Calculated properties

formula, symmetry, system, functional, remark, result, expt.
Ag2CuSn, Pmmn, "(100) surface, 4.6 Å film", r²SCAN, -, mean nearest-neighbour (NN) spacing 2.780 Å; slab thickness d between the centres of the outermost atoms 2.677 Å; shortest interatomic contact 2.769 Å, -
TiAl3-type VPt₃, -, "Sc_Pt defect (site 2 of 2), 1 in 27", HSE, -, "near-Fermi-level density of states (DOS, window half-width ≈ 0.4 eV) 0.531 states/eV per atom; spin polarization near the Fermi level 32.43 %; total magnetization of the cell 12.89 μB; largest local magnetic moment (spin contribution) 1.899 μB", -
RhPd4Zn5, P4/mmm, -, GGA-PBEsol, -, lowest optical phonon frequency at Γ (imaginary shown as negative) 64.25 cm⁻¹, -
FePd₄Ni₃, "C2/m, No. 12", -, GGA-PBEsol, -, "near-Fermi-level density of states (DOS, window half-width ≈ 0.4 eV) 1.264 states/eV per atom; spin polarization near the Fermi level -47.95 %; largest local magnetic moment (spin contribution) 3.110 μB", -
Ba₂AgCu(112̄0) surface, "R3m, No. 160", 4.6 Å film, AM05, -, "near-Fermi-level density of states (DOS, window half-width ≈ 0.2 eV) 0.421 states/eV per atom", -
SrMg₂Y(110) surface, "P4/mmm, No. 123", 11.1 Å film, HSE, doubtful: it includes the strain energy of another functional's geometry, E_surf 0.7 J m-2, -
In3Ga2P4Sb, R3m, "(11-20) surface, 4.1 Å film", GGA-PBEsol, -, E_surf 0.4 J m-2, -
ordered Zr₀.₂₅Ti₀.₇₅SiO₄, "C2, No. 5", -, r²SCAN, -, computed VBM–CBM gap 2.8 eV, -
InAlNSb, "P3m1, No. 156", -, MS-PBEl, -, "near-Fermi-level density of states (DOS, window half-width ≈ 0.4 eV) 0.200 states/eV per atom", -
Ti₄VPd₃, "P4/mmm, No. 123", "Vac_Pd⁰ defect (site 2 of 2), 32-atom cell", GGA-PBEsol, doubtful, total magnetization of the cell 0.295 μB; largest local magnetic moment (spin contribution) 0.171 μB, -
SrSnGeO₅, "C2/c, No. 15", "Si_Sn defect, 1 in 4", r²SCAN-L, doubtful: it includes the strain energy of another functional's geometry, energy of substitution -1.8 eV, -
In₅GaP₅As, "Pmm2, No. 25", "Pᵢ⁰ defect, 24-atom cell, from the pure elements", r²SCAN, doubtful, defect formation energy 3.0 eV, -
IrGe, Pnma, -, DFT-LDA, -, average volume per atom 15 Å³ per atom, volume = 15.37 Å³/atom (diffraction)
SrPd₄In₆(001) surface, "I4̄2m, No. 121", 10.0 Å film, WC, -, WF 3.9 eV, -
ZnSnSbBi, -, "(112̄0)-cut slab, about 9 Å thick (on the ordered crystal's own axes)", GGA-PBEsol, -, WF 4.4 eV, -
Ni₅Sn₇, "I4mm, No. 107", "Bi_Sn defect (site 3 of 3), 1 in 21", DFT-LDA, -, "near-Fermi-level density of states (DOS, window half-width ≈ 0.4 eV) 0.477 states/eV per atom", -
AcRhH₆, "R3̄m, No. 166", "Ni_Rh defect, 1 in 4", r²SCAN, -, energy of substitution 1.6 eV, -
Ag8Sn, I4/mmm, "(001) surface, 8.1 Å film", HSE, -, computed VBM–CBM gap 0.0 eV, -
B4P2AsSb, Cm, "(010) surface, 5.0 Å film", HSE03, -, computed VBM–CBM gap 0.4 eV, -
BaIrAs₂(001) surface, "Cmcm, No. 63", 9.0 Å film, SOGGA, -, "near-Fermi-level density of states (DOS, window half-width ≈ 0.2 eV) 0.601 states/eV per atom", -
YTiGe, "I4/mmm, No. 139", -, r²SCAN+rVV10, doubtful: it includes the strain energy of another functional's geometry, heat of formation -0.8 eV atom⁻¹, -
SrPt₃Si₂, "P6₃/mmc, No. 194", "Ir_Pt defect (7-fold site), 1 in 18", SevenNet-0 (machine-learned potential), -, energy of substitution 0.4 eV, -
Ga₂AlAsSe₃(010) surface, "Cm, No. 8", 7.7 Å film, WC, "doubtful: the cells may differ in a second way, such as a distortion that only some of them made, so their differences needn't come from the stated change", CBM depth below vacuum 4.2 eV, -
YInSe₃, "P2₁/m, No. 11", -, GGA-PBEsol, -, electron effective mass 0.22 m_0, -
YWN₃(100) surface, "Ama2, No. 40", 3.7 Å film, TM, -, CBM depth below vacuum 2.8 eV, -
Cs₂K₂HgSb₂(112̄0) surface, "R3̄m, No. 166", 15.2 Å film, PBEsol+D3(BJ), doubtful: it includes the strain energy of another functional's geometry, E_surf 0.3 J m-2, -
BeCdSSe(112̄0) surface, "P3m1, No. 156", 17.1 Å film, mTASK, -, E_vac − E_VBM 5.2 eV, -
Cu₃GaAl₂Se₆, "C2, No. 5", "P_Se defect (site 4 of 6), 1 in 12", HSE, doubtful: it includes the strain energy of another functional's geometry, energy of substitution 1.7 eV, -
Ba₂VO₄, "P2₁/c, No. 14", -, BEEF-vdW, doubtful: it includes the strain energy of another functional's geometry, heat of formation -2.8 eV atom⁻¹, -
hcp Ru, P63/mmc, -, HSE, -, "near-Fermi-level density of states (DOS, window half-width ≈ 0.4 eV) 0.623 states/eV per atom", -
Ge₃Sb₂SeTe₅, "Cm, No. 8", -, r²SCAN+rVV10, -, a-axis length 7.193 Å; unit-cell parameter b 4.153 Å; lattice constant c 21.28 Å, -
Zr₂Mo₂C₃, "R3m, No. 160", "V_Mo⁰ defect (3-fold site), 28-atom cell", r²SCAN, -, mean radial displacement of the defect's first coordination shell (positive outward) 0.021 Å; largest displacement of a host atom 0.145 Å, -